PW91 run on wurtzite aluminum nitride, (10-10) in-plane biaxial strain of -1% finished: cell volume per atom = 10.5 A^3/atom; vs observed: unstrained AlN (P63mc): volume = 10.43 Å³/atom (diffraction)
DFT-LDA run on CdO [F-43m], -1.5% biaxial strain in the (001) plane finished: lowest optical phonon frequency at Γ (imaginary shown as negative) = 348.6 1/cm
r2SCAN meta-GGA run on ZrTa4C5 [R-3m], +1.6% uniaxial deformation along [0001] finished: cell volume per atom = 11.6 A^3/atom
CHGNet 0.3.0 (machine-learned potential) run on MnTa [Pmmn] (remark: not the ground state; doubtful: it relaxed to a cell whose proportions differ from the given one's by over 8%) finished: cell volume per atom = 15.1 A^3/atom
DFT (PBEsol) run on hafnium carbide [P63mc] finished: calculated lowest direct bandgap = 0.584 eV
DFT (PBEsol) run on ordered PbSn0.5Ge0.5 [P-4m2], -1% uniaxial deformation along [110] finished: cell volume per atom = 34.7 A^3/atom
r2SCAN meta-GGA run on CsSnI2Br perovskite [P4/mmm], Pmmm order finished: cell volume per atom = 45.3 A^3/atom
DFT (PBEsol) run on Sn2ScTaO6 [Fm-3m], 10 GPa finished: electron effective mass m* = 0.23 m_0
DFT (PBE) run on Ni3Cu [Cmmm] finished: cell volume per atom = 11.2 A^3/atom
DFT (PBEsol) run on W4Cr [R-3m] finished: cell volume per atom = 14.9 A^3/atom
PET-MAD-S 1.6 (machine-learned potential) run on HfNbC2 [P4/mmm] finished: G_Hill = 177.7 GPa, polycrystalline Young's modulus (Hill) = 431.7 GPa, single-crystal elastic constant C11 = 489.3 GPa, single-crystal elastic constant C12 = 177.0 GPa, single-crystal elastic constant C13 = 88.81 GPa, single-crystal elastic constant C33 = 580.9 GPa
DFT (PBEsol) run on 14H-silicon carbide, uniaxial strain ∥ [11-20]: +1.6%, transverse dimensions constant finished: avg. NN distance r_NN = 1.892 Å, shortest Si–X distance (X in the first shell) = 1.891 Å, longest center-to-vertex distance in the Si coordination polyhedron = 1.903 Å
DFT (PBE) run on InGaN2 [P3m1], +1% biaxial strain in the (0001) plane finished: cell volume per atom = 14.1 A^3/atom
WC run on HfSnS4 [Cmmm] (remark: doubtful) finished: average DOS within approximately ±0.2 eV of the Fermi level = 0.078 states/eV per atom
DFT (PBE) run on Si6GeC5 [P31m], -1.5% uniaxial deformation along [11-20] finished: electron effective mass m* = 0.32 m_0
DFT (PBE) run on Ti2V2Ru3Co5 [P63/mmc] finished: formation energy = -0.05 eV atom⁻¹